NiO [Fm-3m], (001) surface, 8.4 Å film by DFT (PBE) (remark: not the ground state) -> surface formation energy 0.61 J m-2
NaI, film, in (110) orientation,, with a thickness of about 11 Å by PBEsol+D3(BJ) -> E_vac − E_CBM 2.03 eV
Na2TaNbO6 [P4/m] by hybrid DFT (HSE06) -> computed electronic band gap 3.27 eV
MoWSTe3 [P3m1], As at the S position, 1 out of 4 by optB88-vdW (remark: doubtful: it includes the strain energy of another functional's geometry) -> substitution energy E_sub 1.49 eV
TaP(11-20) [P-6m2], thickness t = 16.4 Å by DFT (PBE) -> computed electronic band gap 0.00 eV [experiment: bulk TaP (I41md): band gap 0 eV (metallic, no gap)]
ordered TaS0.5Se1.5 [P3m1] by r2SCAN+D3(BJ) -> lattice constant a 3.415 Å, c lattice constant 12.62 Å
BeIBr [Ima2] by r2SCAN+D3(BJ) -> highest phonon frequency at q = 0 for the cell used in the calculation 553.0 cm-1, excess enthalpy over a mechanical mixture of Ibam BeBr2 and Ibam BeI2 6.662 meV/atom
ZrSrTe6 [Amm2], nanosheet, 2-layer stack by vdW-DF-C09 (remark: doubtful) -> cleavage energy Ecl 0.55 J m-2
ordered CuTe0.5Se0.5 [P3m1] by MACE-MPA-0 (machine-learned potential) -> average volume per atom 22.7 Å3/atom
LiCu2F5 [Cmcm], (001) surface, 9.7 Å film by DFT (PBEsol) -> surface formation energy 0.26 J m-2
bcc Au(1 1 1), thickness t = 13.1 Å by DFT (PBEsol) -> E_vac − EF 5.06 eV [experiment: Au (fcc, Fm-3m): work function 5.26 eV (single crystal, (111) face)]
Pb4Tl3CsBr12 [Pm] by AM05 (remark: doubtful) -> directionally averaged hole effective mass (harmonic mean) 1.971 m_e
Sn3H, nanosheet, Cl substituted for the outermost H atoms by DFT (PBE) -> average nearest-neighbor distance 2.613 Å, thickness t measured between outermost atomic centres 13.19 Å, nearest-neighbor distance between a substituted site and the rest of the film 2.361 Å
ordered Mg0.5Zn0.5Se(11-20) [P3m1], thickness t = 8.2 Å by HSE06@PBE -> ionization potential 6.70 eV
NiMnTe2 [P-3m1] by DFT (PBE) -> lattice constant a 4.065 Å, c lattice constant 5.701 Å, density 7.509 g/cm^3, average nearest-neighbor distance 2.725 Å, shortest interatomic distance d_min 2.703 Å
PdNiSi2 [Pmn21], (100) surface, 5.1 Å film by DFT (PBE) -> average nearest-neighbor distance 2.301 Å, separation of the film's two opposite outermost atomic planes 3.433 Å, shortest interatomic distance d_min 2.247 Å